DFT results

Crystal, Symmetry, Case, Functional, Result, experiment
Ag2ZnSnS4, I-42m, -, DFT-HSE06, calculated direct gap E_g^dir 1.34 eV, -
ThZn3, No. 194, -, DFT-r2SCAN, B_0 90 GPa, -
CdGaSbS, No. 160, -, phonons at Γ and the response to a field (r²SCAN+rVV10), static dielectric constant used in AMSET 12.2; effective polar phonon energy 31 meV, -
BaRhCd, No. 12, (001) slab, DFT-r2SCAN, surface energy 0.46 J/m2, -
Bi2Ga4O9, No. 55, -, DFT-r2SCAN, B_0 104 GPa, bulk modulus 102 GPa (synchrotron powder XRD in diamond anvil cell)
Li2SrBi2, No. 129, -, r²SCAN+rVV10, "plasma frequency along the a axis 5.84 eV; ω_p,b 5.84 eV; plasma energy along the c direction 0.80 eV; maximum plasma frequency over all directions 5.84 eV", -
rock-salt BaO, Fm-3m, -, "a model fitted to full electron-phonon transport (PBEsol, on bands fitted to HSE06's)", "peak directionally averaged thermoelectric power factor for electrons, predicted by a model fit to full matrix elements 5.9 μW/(cm K²)", -
ScAsO4, No. 88, -, DFT-r2SCAN, B_0 177 GPa, -
stannite-type CuZn2GaSe4, -, -, DFT-HSE06, calculated band-gap energy 1.85 eV, -
TaSn2, No. 70, -, "Eliashberg theory (on r²SCAN's linear response, with PBEsol's spin-orbit correction)", "Sommerfeld constant from r2SCAN with any spin-orbit coupling correction included 6.66 mJ/(mol K²); anisotropic Eliashberg T_c (r2SCAN, with any spin-orbit correction) 5.3 K; electron-phonon coupling parameter λ_el-ph 0.90; T_c (iso. Eliashberg, r2SCAN, incl. any SOC correction) 4.7 K; relative width of the superconducting gap distribution on the Fermi surface in r2SCAN, with any spin-orbit coupling correction 68 %; r2SCAN London penetration depth λ_L in the clean limit, including any SOC correction 81 nm", -
γ-CuBr, No. 216, (100) slab, DFT-r2SCAN, surface energy 0.12 J/m2, -
Cu2CdSnSeS3, No. 8, -, DFT-HSE06, "a-axis lattice thermal conductivity at 300 K (BTE, HSE06) 5.87 W/(m·K); HSE06-BTE κ_l ∥ b at 300 K 5.39 W/(m·K); HSE06 κ_ph(300 K) along the crystallographic c axis from the Peierls–Boltzmann equation 5.28 W/(m·K); thermal-conductivity-weighted median phonon mean free path at 300 K from HSE06 BTE calculations 193.5 nm; mean lattice contribution to the thermal conductivity at 300 K with all elements monoisotopic (Boltzmann equation, HSE06) 5.46 W/(m·K); four-phonon scattering fraction for heat-carrying phonons at 300 K (BTE, HSE06) 18.6 %", -
Mg11V6O26, No. 2, -, "r²SCAN+U with the gap of HSE06, with independent particles", film k at 193 nm 0.84; film n at 193 nm 2.21, -
MgHgZn2Se4, No. 121, (001) slab, r²SCAN+rVV10, surface energy 0.63 J/m2, -
CTGS (Ca3Ga3TaSi2O14), -, -, "G0W0@r²SCAN, with spin-orbit coupling where it matters, at 300 K", G0W0 hole density-of-states effective mass 5.56 m0, -
Ca3VN3, No. 63, -, DD-RSH-CAM, calculated energy by which the lowest direct gap exceeds the band gap with the DD-RSH-CAM functional 0.00 eV, -
MgZr3Zn4, No. 139, -, "phonons alone in r²SCAN, at 300 K", "electron MFP at 300 K (r²SCAN, incl. SOC correction if any) 7.6 nm; resistivity due to phonon scattering at 300 K, calculated with the r2SCAN functional and any correction for spin-orbit interaction 35.86 uOhm cm", -
Ca3ZnO, No. 221, (100) slab, DFT-r2SCAN, surface energy 0.63 J/m2, -
WZ InP, -, -, HSE06+D3, calculated band-gap energy 1.67 eV, "InP (P63mc): band gap 1.42 eV (nanostructure, 300 K, photoluminescence)"
Nb3SeS3, No. 176, (11-20) slab, r²SCAN+rVV10, surface energy 0.96 J/m2, -
SrIr2P2, No. 154, -, r²SCAN+rVV10, V/N 18.4 Å³/atom, -
Sc3As2S, No. 71, -, r²SCAN+rVV10, mass density 4.52 g/cm3; energy above the convex hull of competing phases -5 meV per atom; E_coh per atom 5.46 eV atom⁻¹; DOS at the Fermi level 0.28 per eV per atom, -
BeHfTe, No. 63, -, DFT-r2SCAN, net magnetization 0.00 μ_B/atom, -
Y4Ti3SnO14, No. 166, gap: own, "r²SCAN, with independent particles", largest principal refractive index in the long-wavelength limit 2.25; single-oscillator energy E_0 6.6 eV, -
ScMo2O6, P21, -, r²SCAN+U, shear modulus μ 96 GPa; tensile modulus 250 GPa, -
CuGaSnS4, No. 74, -, r²SCAN+rVV10, mass density 4.73 g/cm3; energy above the convex hull of competing phases 36 meV per atom; E_coh per atom 3.87 eV atom⁻¹, -
Zr6Co2N, P21/c, -, DFT-r2SCAN, V/N 18.1 Å³/atom, -
Sr2VBr6, C2/m, "temperature: 300, mass of: Br, mass: 35.5", "Boltzmann equation in r²SCAN+U+rVV10, with Br's mass set to 35.5", "κ_L,max/κ_L,min at 300 K with the mass of one element modified (r²SCAN+U, BTE) 2.58; mean phonon Γ/ω at 300 K (r2SCAN+U BTE, atomic mass of one species altered) 2.10 %; interband tunnelling share of the lattice thermal conductivity at 300 K (Boltzmann equation, r²SCAN+U, modified mass for one element) 5.00 %; ratio of four-phonon to total scattering for heat-transporting modes at T = 300 K in an r2SCAN+U BTE calculation with the mass of one atomic species altered 10.0 %; κ-weighted median phonon MFP at 300 K with mass substitution on one element (Boltzmann transport, r2SCAN with Hubbard U) 24.7 nm", -
Pd4Au5, No. 139, (301) slab, DFT-r2SCAN, workfunction 5.31 eV, -
Na6Ag7, No. 166, -, optB88-vdW, mass density 5.16 g/cm3; energy above the convex hull of competing phases 4 meV per atom; DOS at the Fermi level 0.32 per eV per atom, -
Sc2Cu5Ga3, No. 36, (010) slab, DFT-r2SCAN, surface energy 1.58 J/m2, -
TiV15O24, P1, -, "Meep, on r²SCAN+U with the gap of HSE06", wire-grid PER at 365 nm 4.4 dB; wire-grid transmittance T at λ = 365 nm 83 %, -